First-principles data

wurtzite InSb; r²SCAN; mean atomic volume 35 Å³ per atom [experimental value: InSb (F-43m): volume = 33.98 Å³/atom (diffraction)]
orthorhombic C10H6N4O4 (Fmmm), at 1 GPa; LDA; mean atomic volume 9 Å³ per atom [experimental value: C10H6N4O4 (Fmmm) at ambient pressure: volume = 9.86 Å³/atom (293 K, diffraction)]
hexagonal Mo2AlN (P63/mmc), on the lattice of Mo2CrN; r²SCAN; average nearest-neighbor distance 2.317 Å; mean distance between the aluminum site and the 12 closest atoms 2.818 Å
orthorhombic BiNO2F6 (Cmmm); PBEsol; theoretical VBM–CBM gap 3.1 eV
trigonal In2Zn2O5 (P-3m1); LDA; E_f -1.6 eV atom⁻¹
rhombohedral Pb2Se3 (R-3c), +1% biaxial strain in the (0001) plane; GFN1-xTB (tight binding); mean atomic volume 28 Å³ per atom
tetragonal EuSe2 (P4/nmm); r²SCAN; mean atomic volume 25 Å³ per atom
BaZnGa2 (Cmcm); PBEsol; E_f -0.4 eV atom⁻¹
tetragonal YNbO4 (I41/a); PBEsol; conduction-band effective mass 2.09 m0
monoclinic Fe3Si4 (C2/m), spins ferromagnetic; r²SCAN; unit-cell edge length a 11.04 Å; b lattice parameter 3.692 Å; lattice parameter c 4.682 Å; crystallographic density Dx 5.075 g/cm^3; average nearest-neighbor distance 2.354 Å; conventional-cell β 106.3 degrees
RbLi3S2 (C2/m); LDA; theoretical Eg (direct) 2.922 eV
rhombohedral CaCu3SiGe3O12 (R-3); PET-OMat-S (machine-learned potential); mean atomic volume 10 Å³ per atom
hexagonal Ti5Mo (P6/mmm); r²SCAN; mean atomic volume 17 Å³ per atom
CdSrPBr (R3m); PBEsol; conduction-band effective mass 0.17 m0
hexagonal GdPdGe (P-62m); r²SCAN; stiffness matrix element C13 84.94 GPa; stiffness matrix element C33 162.9 GPa; stiffness matrix element C44 54.94 GPa; maximum site-projected spin moment 7.100 μ_B; VRH Poisson's ratio 0.306; polycrystalline longitudinal sound velocity 4.273 km s⁻¹
trigonal NaZnCoH6 (P312); r²SCAN; lowest Γ-point phonon frequency excluding acoustic modes (imaginary reported as negative) 125.5 1/cm
monoclinic GdY3Sc4O12 (Pm); HISS (remark: doubtful); conduction-band effective mass 2.10 m0
rhombohedral ZnSc2O (R-3m); SevenNet-l3i5 (machine-learned potential) (remark: doubtful: it relaxed to a cell whose proportions differ from the given one's by over 8%); Hill shear modulus 65.05 GPa; E_Hill 170.5 GPa; stiffness matrix element C11 255.7 GPa; stiffness matrix element C12 114.3 GPa; stiffness matrix element C13 93.09 GPa; stiffness matrix element C33 241.3 GPa
trigonal NbMoTe4 (P-3m1), +1% biaxial strain in the (0001) plane; r2SCAN+rVV10; unit-cell edge length a 3.653 Å; lattice parameter c 27.93 Å; crystallographic density Dx 7.195 g/cm^3; average nearest-neighbor distance 2.770 Å; shortest Te–X distance (X in the first shell) 2.745 Å; longest Te bond length in the first coordination shell 2.796 Å
orthorhombic Rh2Pd7 (Fmmm); HSE06; DOS near EF (about ±0.2 eV) 0.530 states/eV per atom; near-EF spin polarization -70.07 %; maximum site-projected spin moment 1.635 μ_B
γ-Au9In4; PET-OMat-S (machine-learned potential); mean atomic volume 19 Å³ per atom [experimental value: volume = 18.34 Å³/atom (diffraction)]
tetragonal BaCuO2 (P4/nmm); r²SCAN; crystallographic density Dx 6.550 g/cm^3; average nearest-neighbor distance 2.195 Å; unit-cell edge length a 3.890 Å; mean distance between the copper site and the 5 closest atoms 2.049 Å
alpha-SnO (P4/nmm); HSE06+D3(BJ); theoretical VBM–CBM gap 0.3 eV [experimental value: band gap = 0.7 eV]
hexagonal UAs (P63/mmc), started as NiAs type; mTASK; net magnetic moment μ 1.5 Bohr magnetons per atom